At the rVV10 level, PtS4Sn (No. 164) shows an atomic volume of 21.3 A^3/atom. At the PBEsol level, Mg3Zn5S4Se4 (Pm) (+1.5% uniaxial strain along [010]) shows an atomic volume of 22.2 A^3/atom. According to PET-OMAD-S (machine-learned potential), ordered Zr0.5Ti0.5Si (No. 65) has an atomic volume of 15.9 A^3/atom. According to MACE-MPA-0+D3(BJ) (machine-learned potential), 2H-tungsten(IV) selenide (external pressure of 1.5 GPa) has an atomic volume of 20.1 A^3/atom. In the lab, WSe2 (P63/mmc) at ambient pressure shows a volume of 20.15 Å³/atom (diffraction). According to MACE-MPA-0 (machine-learned potential), La2NiS4 (No. 139) (-3% [001] uniaxial strain) has an atomic volume of 22.4 A^3/atom. At the PBE level, CaF2HgI2 (No. 166) shows an atomic volume of 36.8 A^3/atom. At the PBEsol level, NbO4W (No. 65) shows an atomic volume of 11.3 A^3/atom. According to r2SCAN+rVV10, B2NP (No. 187) (external pressure of 3 GPa) has an atomic volume of 12.1 A^3/atom.